DFT results

According to PBEsol, Li2BaMg2Ge2 (R-3m) has an average volume per atom of 22.3 Å³ per atom. Experimentally, Li2BaMg2Ge2 (R-3m) has a volume of 22.88 Å³/atom (298 K, diffraction).
According to rMS-RPBEl, NaKSe (P4/nmm) has an average volume per atom of 34.0 Å³ per atom. In the lab, NaKSe (Pnma) shows a volume of 28.00 Å³/atom (diffraction).
At the r2SCAN level, LuPdAs (Pnma) shows an average volume per atom of 18.3 Å³ per atom.
According to PBEsol, D022 NbNi3 (+1% uniaxial strain along [110]) has an average volume per atom of 12.0 Å³ per atom. As measured, unstrained NbNi3 (I4/mmm) has a volume of 12.14 Å³/atom (diffraction).
According to PET-OMAD-S+D3(BJ) (machine-learned potential), CS2 (Cmce) (at 1.5 GPa) (remark: doubtful: it relaxed to a cell whose proportions differ from the given one's by over 8%) has an average volume per atom of 20.2 Å³ per atom.
At the r2SCAN+D3(BJ) level, Li3TlI4 (Cmmm) shows an average volume per atom of 31.0 Å³ per atom.
At the LDA level, ZrAgIn (F-43m) shows an average volume per atom of 21.4 Å³ per atom.
According to MACE-MPA-0 (machine-learned potential), OsAlO4 (P2_1/c) has an average volume per atom of 10.0 Å³ per atom.
According to revTPSS, TiRuRhMg (F-43m) has an average volume per atom of 14.4 Å³ per atom.
At the HSE06 level, PdNi2AgSn2 (Cmmm) (+0.8% biaxial strain in the (100) plane) shows an average volume per atom of 18.0 Å³ per atom.
According to LDA, NbNi6Ga (P-6m2) has an average volume per atom of 11.2 Å³ per atom.
At the PET-MAD-S 1.6 (machine-learned potential) level, CaV2PdO8 (P-3) shows an average volume per atom of 13.3 Å³ per atom.